Calculated properties

| Compound | Symmetry | Functional | κ_lat (a axis, 300 K, HSE06 BTE) [W m⁻¹ K⁻¹] | Lattice thermal conductivity along the b axis at 300 K from the Boltzmann transport equation with HSE06 [W m⁻¹ K⁻¹] | Phonon thermal conductivity along c at 300 K from Boltzmann transport calculations with the HSE06 hybrid functional [W m⁻¹ K⁻¹] | Λ at κ_cum/κ_L = 0.5 (HSE06 phonon BTE, 300 K) [nm] | Direction-averaged LTC in the isotopically pure limit at 300 K (phonon BTE at the HSE06 level) [W m⁻¹ K⁻¹] | Fraction of the scattering of heat-carrying phonons arising from four-phonon (4ph) processes in an HSE06 Boltzmann transport calculation at 300 K [%] | expt. |
|---|---|---|---|---|---|---|---|---|---|
| CuTaO3 | C2/m | DFT-HSE06 | 4.64 | 3.57 | 4.78 | 68.1 | 4.40 | 10.0 | - |
| tetragonal rubidium indium telluride (RbInTe2) | I4/mcm, tetragonal | DFT-HSE06 | 0.48 | 0.48 | 1.86 | 8.2 | 0.95 | 20.2 | - |
| CuAu-ordered InAlAs2 | P-4m2 | DFT-HSE06 | 28.59 | 28.59 | 21.27 | 220.5 | 26.22 | 13.0 | - |
| Cd2ZnS3 | Imm2 | DFT-HSE06 | 12.84 | 11.38 | 12.27 | 191.7 | 12.74 | 21.8 | - |
| CsPt2Se3 | R-3m | DFT-HSE06 | 2.75 | 2.75 | 0.32 | 13.4 | 2.03 | 13.5 | - |
| orthorhombic GaNdO3 | - | DFT-HSE06 | 5.21 | 6.76 | 6.89 | 48.5 | 6.36 | 5.3 | thermal conductivity = 5.9 W/(m K) (295 K, dc heated bar), thermal conductivity = 6.8 W/(m K) (295 K, dc heated bar) |
| tetragonal magnesium hafnium nitride (MgHfN2) | I41/amd, tetragonal | DFT-HSE06 | 16.06 | 16.06 | 13.86 | 238.1 | 15.60 | 10.5 | - |
| rhombohedral CaSnB2O6 | R-3, rhombohedral | DFT-HSE06 | 12.63 | 12.63 | 7.21 | 50.5 | 11.13 | 4.2 | - |